DFT results

crystal & space group & case & functional & remark & result & lab value \\
\hline
TiSi2C3 & P3m1 & +3% uniaxial strain along [0001] & GGA-PBE & doubtful: the k-points may have missed a band edge, or a crossing of bands & mean electron effective mass 1.17 m_e & - \\
ScNbSi4 & I4/mmm & - & WC & - & density of states within about 0.2 eV of the Fermi level 0.545 states/eV per atom & - \\
tetragonal WCdSr2S6 & No. 87 & - & GGA-PBEsol & - & density of states within about 0.2 eV of the Fermi level 0.221 states/eV per atom & - \\
orthorhombic Al2GaAs3 & No. 44 & uniaxial [100] strain of -1.2% & MACE-MPA-0 (machine-learned potential) & - & energy relative to the unstrained cell 1.030 meV/atom; uniaxial stress, positive in tension -1.171 GPa & - \\
Na2VAlO4 & C2/m & spins ferromagnetic & r²SCAN & doubtful: it includes the strain energy of another functional's geometry & formation energy -2.57 eV/atom & - \\
alpha-GeSe & - & - & DFT-LDA & - & volume 22.5 Å³/atom & volume = 22.57 Å³/atom (diffraction) \\
hexagonal PbCdCa & No. 189 & - & r²SCAN & doubtful: it includes the strain energy of another functional's geometry & formation energy -0.48 eV/atom & - \\
GaAlAsSb & P3m1 & -1.5% biaxial strain in the (0001) plane, other dimensions held & PET-MAD-S 1.6 (machine-learned potential) & - & lowest optical phonon at the zone centre (negative if imaginary) 56.35 cm⁻¹ & - \\